intermetallic Cu$_2$HfIn (Fm-3m) | RPBE (remark: not checked against measurements) | electron-phonon coupling constant λ: 0.293 | transport electron-phonon coupling constant λ_tr: 0.333 | logarithmic average phonon energy ω_log: 11.0 meV
D022 Al$_3$Hf (I4/mmm), TiAl3 prototype, Pearson symbol tI8 | DFT-PBEsol (remark: not checked against measurements) | electron-phonon coupling constant λ: 0.205 | transport electron-phonon coupling constant λ_tr (along a): 0.219 | transport electron-phonon coupling constant λ_tr (along c): 0.201 | logarithmic average phonon energy ω_log: 23.2 meV
L12 TaIr3 (Pm-3m) | RPBE (remark: not checked against measurements) | electron-phonon coupling constant λ: 0.211 | transport electron-phonon coupling constant λ_tr: 0.205 | logarithmic average phonon energy ω_log: 17.6 meV
calcium palladium phosphide CaPd$_2$P$_2$ (I4/mmm) | r²SCAN + SOC (remark: not checked against measurements) | electron-phonon coupling constant λ: 0.478 | transport electron-phonon coupling constant λ_tr (along a): 0.608 | transport electron-phonon coupling constant λ_tr (along c): 0.409 | logarithmic average phonon energy ω_log: 14.6 meV; vs lab value: electron–phonon coupling constant = 0.46 (single crystal, by McMillan's formula)
SrNi2Ge (P63/mmc) | RPBE (remark: not checked against measurements) | electron-phonon coupling constant λ: 0.307 | transport electron-phonon coupling constant λ_tr (along a): 0.298 | transport electron-phonon coupling constant λ_tr (along c): 0.281 | logarithmic average phonon energy ω_log: 13.2 meV
intermetallic LiRhAl$_2$ (Fm-3m) | DFT-r2SCAN (remark: not checked against measurements) | electron-phonon coupling constant λ: 0.409 | transport electron-phonon coupling constant λ_tr: 0.428 | logarithmic average phonon energy ω_log: 19.9 meV
intermetallic Li$_2$IrIn (F-43m) | DFT-PBEsol (remark: not checked against measurements) | electron-phonon coupling constant λ: 0.255 | transport electron-phonon coupling constant λ_tr: 0.249 | logarithmic average phonon energy ω_log: 11.4 meV
tetragonal W$_5$Si$_3$ | DFT-r2SCAN (remark: not checked against measurements) | electron-phonon coupling constant λ: 0.603 | transport electron-phonon coupling constant λ_tr (along a): 0.577 | transport electron-phonon coupling constant λ_tr (along c): 0.611 | logarithmic average phonon energy ω_log: 16.6 meV
Ti2PbC (P63/mmc) | r²SCAN + SOC (remark: not checked against measurements) | electron-phonon coupling constant λ: 0.356 | transport electron-phonon coupling constant λ_tr (along a): 0.392 | transport electron-phonon coupling constant λ_tr (along c): 0.423 | logarithmic average phonon energy ω_log: 25.4 meV
B2 PdCu | r²SCAN + SOC (remark: not checked against measurements) | electron-phonon coupling constant λ: 0.106 | transport electron-phonon coupling constant λ_tr: 0.139 | logarithmic average phonon energy ω_log: 12.7 meV
magnesium nickel phosphide Mg$_2$Ni$_3$P (R-3m) | DFT-r2SCAN (remark: not checked against measurements) | electron-phonon coupling constant λ: 0.345 | transport electron-phonon coupling constant λ_tr (along a): 0.355 | transport electron-phonon coupling constant λ_tr (along c): 0.444 | logarithmic average phonon energy ω_log: 23.0 meV
intermetallic Al$_5$Mo (R-3c) | DFT-r2SCAN (remark: not checked against measurements) | electron-phonon coupling constant λ: 0.308 | transport electron-phonon coupling constant λ_tr (along a): 0.305 | transport electron-phonon coupling constant λ_tr (along c): 0.345 | logarithmic average phonon energy ω_log: 27.5 meV
palladium silver phosphide Pd$_5$AgP (P4/mmm) | DFT-PBEsol (remark: not checked against measurements) | electron-phonon coupling constant λ: 0.204 | transport electron-phonon coupling constant λ_tr (along a): 0.208 | transport electron-phonon coupling constant λ_tr (along c): 0.218 | logarithmic average phonon energy ω_log: 14.9 meV
lithium copper silicide LiCu$_2$Si (Fm-3m) | RPBE (remark: not checked against measurements) | electron-phonon coupling constant λ: 0.293 | transport electron-phonon coupling constant λ_tr: 0.305 | logarithmic average phonon energy ω_log: 17.9 meV
Li2PdGa (F-43m) | RPBE (remark: not checked against measurements) | electron-phonon coupling constant λ: 0.432 | transport electron-phonon coupling constant λ_tr: 0.442 | logarithmic average phonon energy ω_log: 13.1 meV
fluorite-type PtAl2 (Fm-3m) | DFT-PBEsol (remark: not checked against measurements) | electron-phonon coupling constant λ: 0.401 | transport electron-phonon coupling constant λ_tr: 0.385 | logarithmic average phonon energy ω_log: 15.7 meV
CrB-type HfAl (Cmcm) | DFT-PBEsol (remark: not checked against measurements) | electron-phonon coupling constant λ: 0.461 | transport electron-phonon coupling constant λ_tr (along a): 0.598 | transport electron-phonon coupling constant λ_tr (along b): 0.495 | transport electron-phonon coupling constant λ_tr (along c): 0.480 | logarithmic average phonon energy ω_log: 12.6 meV
intermetallic LaPt (Cmcm) | DFT-r2SCAN (remark: not checked against measurements) | electron-phonon coupling constant λ: 0.463 | transport electron-phonon coupling constant λ_tr (along a): 0.452 | transport electron-phonon coupling constant λ_tr (along b): 0.454 | transport electron-phonon coupling constant λ_tr (along c): 0.434 | logarithmic average phonon energy ω_log: 8.33 meV
B2 RuAl (Pm-3m) | RPBE (remark: not checked against measurements) | electron-phonon coupling constant λ: 0.366 | transport electron-phonon coupling constant λ_tr: 0.394 | logarithmic average phonon energy ω_log: 18.1 meV
In (I4/mmm) | DFT-PBEsol (remark: not checked against measurements) | electron-phonon coupling constant λ: 0.828 | transport electron-phonon coupling constant λ_tr (along a): 0.661 | transport electron-phonon coupling constant λ_tr (along c): 0.699 | logarithmic average phonon energy ω_log: 5.86 meV; vs lab value: electron–phonon coupling constant = 0.805 (inversion of superconducting tunnelling spectra)
Laves phase Mg$_2$Cu$_3$Si | RPBE (remark: not checked against measurements) | electron-phonon coupling constant λ: 0.215 | transport electron-phonon coupling constant λ_tr (along a): 0.212 | transport electron-phonon coupling constant λ_tr (along c): 0.197 | logarithmic average phonon energy ω_log: 21.4 meV
intermetallic LuRu (Pm-3m) | r²SCAN + SOC (remark: not checked against measurements) | electron-phonon coupling constant λ: 0.384 | transport electron-phonon coupling constant λ_tr: 0.358 | logarithmic average phonon energy ω_log: 13.0 meV
D019 Al$_3$Y | DFT-r2SCAN (remark: not checked against measurements) | electron-phonon coupling constant λ: 0.271 | transport electron-phonon coupling constant λ_tr (along a): 0.268 | transport electron-phonon coupling constant λ_tr (along c): 0.284 | logarithmic average phonon energy ω_log: 23.0 meV
intermetallic Ru$_2$Al$_3$ (I4/mmm) | DFT-PBEsol (remark: not checked against measurements) | electron-phonon coupling constant λ: 0.166 | transport electron-phonon coupling constant λ_tr (along a): 0.154 | transport electron-phonon coupling constant λ_tr (along c): 0.187 | logarithmic average phonon energy ω_log: 23.8 meV
Mo | DFT-PBEsol (remark: not checked against measurements) | electron-phonon coupling constant λ: 0.428 | transport electron-phonon coupling constant λ_tr: 0.392 | logarithmic average phonon energy ω_log: 22.9 meV; vs lab value: electron–phonon coupling constant = 0.41 (bcc)
L12 MgAg3 (Pm-3m) | r²SCAN + SOC (remark: not checked against measurements) | electron-phonon coupling constant λ: 0.201 | transport electron-phonon coupling constant λ_tr: 0.212 | logarithmic average phonon energy ω_log: 12.8 meV
intermetallic RhZn (Pm-3m) | DFT-PBEsol (remark: not checked against measurements) | electron-phonon coupling constant λ: 0.195 | transport electron-phonon coupling constant λ_tr: 0.207 | logarithmic average phonon energy ω_log: 13.9 meV
intermetallic BaAg$_5$ (P6/mmm) | r²SCAN + SOC (remark: not checked against measurements) | electron-phonon coupling constant λ: 0.598 | transport electron-phonon coupling constant λ_tr (along a): 0.662 | transport electron-phonon coupling constant λ_tr (along c): 0.700 | logarithmic average phonon energy ω_log: 7.43 meV
AlB2-type MgB$_2$ (P6/mmm) | DFT-PBEsol (remark: not checked against measurements; the phonons aren't converged) | electron-phonon coupling constant λ: 0.595 | transport electron-phonon coupling constant λ_tr (along a): 0.546 | transport electron-phonon coupling constant λ_tr (along c): 0.397 | logarithmic average phonon energy ω_log: 61.5 meV; vs lab value: electron–phonon coupling constant = 0.9 (by McMillan's formula, from measured Tc and average phonon energy, mu* = 0.1 assumed)
intermetallic Li$_2$PdAl (F-43m) | r²SCAN + SOC (remark: not checked against measurements) | electron-phonon coupling constant λ: 0.384 | transport electron-phonon coupling constant λ_tr: 0.404 | logarithmic average phonon energy ω_log: 18.1 meV
half-Heusler MgNiBi | r²SCAN + SOC (remark: not checked against measurements) | electron-phonon coupling constant λ: 0.274 | transport electron-phonon coupling constant λ_tr: 0.266 | logarithmic average phonon energy ω_log: 14.1 meV
cubic Laves phase Al$_2$Lu | DFT-r2SCAN (remark: not checked against measurements) | electron-phonon coupling constant λ: 0.346 | transport electron-phonon coupling constant λ_tr: 0.356 | logarithmic average phonon energy ω_log: 19.8 meV